Calculated properties

formula & space group & system & functional & remark & result & experiment \\
\hline
Zn$_{7}$SSe$_{6}$ & Imm2, No. 44 & neutral selenium vacancy (site 3 of 3), calculated in a cell of 28 atoms & DD-r2SCANH & - & theoretical widest band gap in the vicinity of the Fermi level 2.603 eV; theoretical electronic gap between occupied and empty levels 2.603 eV & - \\
Ga$_{6}$AsSb$_{5}$ & C2, No. 5 & neutral fluorine interstitial, calculated in a cell of 36 atoms & DFT-HSE06 & - & theoretical widest band gap in the vicinity of the Fermi level 0.628 eV; theoretical electronic gap between occupied and empty levels 0.000 eV & - \\
SrTl$_{2}$O$_{2}$ & R-3m, No. 166 & - & SCAN0 & - & theoretical widest band gap in the vicinity of the Fermi level 3.358 eV; theoretical electronic gap between occupied and empty levels 3.358 eV & - \\
Ge$_{15}$SbSi$_{32}$ & P3m1, No. 156 & - & DFT-HSE06 & - & theoretical widest band gap in the vicinity of the Fermi level 0.727 eV; theoretical electronic gap between occupied and empty levels 0.000 eV & - \\
W$_{2}$Mo$_{2}$STe$_{7}$ & P3m1, No. 156 & chromium substitutional on tungsten (next to 6 Te), 1 of 6 replaced & HISS & - & theoretical widest band gap in the vicinity of the Fermi level 0.540 eV; theoretical electronic gap between occupied and empty levels 0.540 eV & - \\
Zn$_{3}$MoN$_{4}$ & Pmn2$_{1}$, No. 31 & carbon substitutional on nitrogen (site 2 of 3), 1 of 16 replaced & SCAN0 & doubtful & theoretical widest band gap in the vicinity of the Fermi level 1.996 eV & - \\
Zn$_{8}$S$_{3}$Se$_{3}$Te$_{2}$ & P3m1, No. 156 & neutral zinc vacancy (site 4 of 8), calculated in a cell of 48 atoms & DFT-HSE06 & - & theoretical widest band gap in the vicinity of the Fermi level 1.070 eV; theoretical electronic gap between occupied and empty levels 0.000 eV; maximum local spin moment 0.140 μ_B & - \\
Cd3HgS4 & P1 & - & HSE12 & - & theoretical widest band gap in the vicinity of the Fermi level 1.994 eV; theoretical electronic gap between occupied and empty levels 1.994 eV & - \\
Ga$_{3}$AlP$_{2}$As$_{2}$ & Amm2, No. 38 & germanium substitutional on arsenic, 1 of 8 replaced & DFT-HSE06 & - & theoretical widest band gap in the vicinity of the Fermi level 1.333 eV; theoretical electronic gap between occupied and empty levels 0.000 eV & - \\
YWN$_{3}$ & R3c, No. 161 & selenium substitutional on nitrogen, 1 of 24 replaced & r2SCAN50 & doubtful & theoretical widest band gap in the vicinity of the Fermi level 3.586 eV & - \\
CdMn$_{2}$Br$_{6}$ & - & 2D slab & HISS & - & theoretical widest band gap in the vicinity of the Fermi level 4.949 eV; theoretical electronic gap between occupied and empty levels 4.949 eV; maximum local spin moment 4.710 μ_B & - \\
scheelite-type scandium vanadate & - & - & PBEsol0 & - & theoretical widest band gap in the vicinity of the Fermi level 4.691 eV; theoretical electronic gap between occupied and empty levels 4.691 eV & ScVO4 (I41/amd): optical gap = 3.49 eV (77 K, lowest band of the luminescence excitation spectrum) \\
wurtzite-stannite Cu2HgGeS4 & Pmn21 & - & DFT-HSE06 & - & theoretical widest band gap in the vicinity of the Fermi level 1.239 eV; theoretical electronic gap between occupied and empty levels 1.239 eV & band gap = 1.6 eV (high-temperature orthorhombic) \\
TiSiC$_{2}$ & P-4m2, No. 115 & - & DFT-HSE06 & - & theoretical widest band gap in the vicinity of the Fermi level 1.055 eV; theoretical electronic gap between occupied and empty levels 1.055 eV & - \\
zinc cyanamide & C2, No. 5 & arsenic substitutional on nitrogen, 1 of 16 replaced & DFT (LDA) & - & theoretical widest band gap in the vicinity of the Fermi level 2.797 eV; theoretical electronic gap between occupied and empty levels 2.797 eV & undoped ZnCN2 (I-42d): band gap = 4.32 eV (indirect gap) \\
LiH$_{3}$NI & P2$_{1}$, No. 4 & silver substitutional on lithium, 1 of 12 replaced & DFT-PBEsol & - & theoretical widest band gap in the vicinity of the Fermi level 3.173 eV; theoretical electronic gap between occupied and empty levels 3.173 eV & - \\